Crystal  Symmetry  System  Theory  Remark  Result  lab value
In₆Se₅S  P3m1  Cd replacing In (site 2 of 6), 1 in 18  HSE06+D3(BJ)  -  calculated largest energy gap near the Fermi level 0.721 eV; calculated ε(lowest unoccupied) − ε(highest occupied) 0.000 eV; highest spin moment of any atom 0.106 μ_B  -
Mg2HgZnTe4  P-4m2  Ga substituting for Hg, 1 in 4  HSE06  -  calculated largest energy gap near the Fermi level 1.339 eV; calculated ε(lowest unoccupied) − ε(highest occupied) 0.000 eV  -
BaAu₂GeTe₄  I222  -  HSE06  doubtful  calculated largest energy gap near the Fermi level 0.412 eV  -
Cs₂MgSnTe₄ (cesium magnesium tin telluride)  I4̄2m  -  DD-r2SCANH  -  calculated largest energy gap near the Fermi level 2.353 eV; calculated ε(lowest unoccupied) − ε(highest occupied) 2.353 eV  -
InAl₂As₂Sb  Pm  Sn replacing In (next to 3 As and 1 Sb), 1 in 4  HSE06  -  calculated largest energy gap near the Fermi level 0.475 eV; calculated ε(lowest unoccupied) − ε(highest occupied) 0.000 eV  -
BaSrO₂ (barium strontium oxide)  P6̄m2  Cl replacing O, 1 in 18  r²SCAN  -  calculated largest energy gap near the Fermi level 3.153 eV; calculated ε(lowest unoccupied) − ε(highest occupied) 0.000 eV  -
cadmium silicon phosphide  I4̄2d  -  PBEsol  -  calculated largest energy gap near the Fermi level 1.240 eV; calculated ε(lowest unoccupied) − ε(highest occupied) 1.240 eV  band gap 2.2 eV (chalcopyrite, 0 K)
Rb₂Cu₂STe  Amm2  -  LDA  -  calculated largest energy gap near the Fermi level 1.345 eV; calculated ε(lowest unoccupied) − ε(highest occupied) 1.345 eV  -
SeS2  P1  I substituting for S (site 1 of 4), 6.25% I  LC-ωPBE  -  calculated largest energy gap near the Fermi level 6.695 eV; calculated ε(lowest unoccupied) − ε(highest occupied) 6.695 eV; net spin magnetization integrated over the cell 1 μ_B; highest spin moment of any atom 0.384 μ_B  -
YMg₁₅C₁₆N₃₂  R3̄m  -  HISS  -  calculated largest energy gap near the Fermi level 5.315 eV; calculated ε(lowest unoccupied) − ε(highest occupied) 0.000 eV  -
GaAl₃B₂P₆  C2  C replacing P (next to 2 Al and 2 B), 1 in 18  LDA  -  calculated largest energy gap near the Fermi level 0.624 eV; calculated ε(lowest unoccupied) − ε(highest occupied) 0.000 eV  -
CdHgTe₂ (cadmium mercury telluride)  Pm  In replacing Hg (site 1 of 3), 1 in 6  HSE06  -  calculated largest energy gap near the Fermi level 0.409 eV; calculated ε(lowest unoccupied) − ε(highest occupied) 0.000 eV  -
clinopyroxene MgGeO3  C2/c  S substituting for O (site 2 of 3), 1 in 24  HISS  -  calculated largest energy gap near the Fermi level 4.562 eV; calculated ε(lowest unoccupied) − ε(highest occupied) 4.562 eV  undoped MgGeO3 (Pbca): optical gap 5.68 eV (polycrystal, 295 K, diffuse reflectance)
cubic gadolinia  -  Ru replacing Gd (site 1 of 2), 1 in 16  B3LYP  doubtful  calculated largest energy gap near the Fermi level 2.583 eV  undoped Gd2O3 (Ia-3): band gap 5.3 eV (approximate)
Zn7Se5Te2  R3m  neutral Zn vacancy (site 7 of 7), 42-atom cell  HSE06  -  calculated largest energy gap near the Fermi level 1.475 eV; calculated ε(lowest unoccupied) − ε(highest occupied) 0.000 eV; highest spin moment of any atom 0.090 μ_B  -
Cd₄Zn₃S₄Se₃  R3m  -  r2SCAN-L  -  calculated largest energy gap near the Fermi level 1.014 eV; calculated ε(lowest unoccupied) − ε(highest occupied) 1.014 eV  -